With DFT-r2SCAN, we obtain for LaGaTe2 [Pmc21] a formation energy of -1.23 eV per atom. Measurements on Sr2CoMoO6 (I4/m) find a formation enthalpy of -2423 kJ/mol (powder, 298.15 K, drop solution calorimetry). Calculations on Sr₂CoMoO₆ [C2/m] with r2SCAN+U yield a formation energy of -2.50 eV per atom. Calculations on CuZn2AlS4 [I-42m] with r2SCAN+rVV10 yield a shear modulus of 36 GPa and a Young's modulus of 96 GPa. Calculations on NbNiB [Cmcm] with DFT-r2SCAN yield a density of 8.11 g/cm³, an energy above competing phases of 27 meV/atom, a cohesive energy of 6.35 eV/atom and a states at Fermi level of 0.41 per eV per atom. With a Pourbaix diagram (r2SCAN, with tabulated energies of ions and oxides), we obtain for Cd3BeO4 [Pmn21] (pH: 7) a driving force to decompose in water at pH 7 and 1.23 V of 0.26 eV per atom, a share of its atoms other than O and H that dissolve or leave as gas at pH 7 and 1.23 V of 75 % and a volume of the solids with oxygen that it turns into at pH 7 and 1.23 V, over its own of 0.1. Calculations on V₂AlN [P6₃/mmc] with r2SCAN+rVV10 yield a density of 5.12 g/cm³, an energy above competing phases of 26 meV/atom, a cohesive energy of 5.53 eV/atom and a states at Fermi level of 0.52 per eV per atom. Calculations on Sr₃SbBO₃ [P6₃/mmc] with an estimate of Eu²⁺'s light (r2SCAN+U ΔSCF and a learned potential's force constants) yield an estimated Stokes shift of Eu²⁺ of 0.22 eV and an estimated width of Eu²⁺'s emission band at 300 K of 189 meV. With DFT-r2SCAN, we obtain for the (170) surface of YNiAl2 [Cmcm] (no spin) a work function of 3.18 eV. With DFT-r2SCAN, we obtain for Ag₂TiSe₃ [C2/m] a net magnetic moment of 0.00 μB per atom. Calculations on In4SnSe8 [P-4] with DFT-HSE06 yield a calculated band gap of 1.53 eV. With the study of a defect (r2SCAN+rVV10, against HSE06's band edges), we obtain for Cr_{In} in ZnInAsSe [R3m] a defect's formation energy in mid-gap, under the growth that favours it of 0.99 eV. With DFT-r2SCAN, we obtain for an Y₆In₂N(110) slab [Fm3̄m] a surface energy of 1.20 J/m². Calculations on Sr₉Sn₃O₂ [P3̄m1] with DFT-r2SCAN yield a shear modulus of 32 GPa and a Young's modulus of 76 GPa. Calculations on the (110) surface of TeSe4 [Cc] with r2SCAN+rVV10 yield a surface energy of 0.19 J/m². Calculations on v_{Cu}[0] in YCuTeSe [P2₁/c] with r2SCAN+rVV10 yield a change of the net moment by a vacancy of 0.00 μB. Calculations on BaPdSi [P2₁3] with MS2 yield a formation energy of -0.62 eV per atom.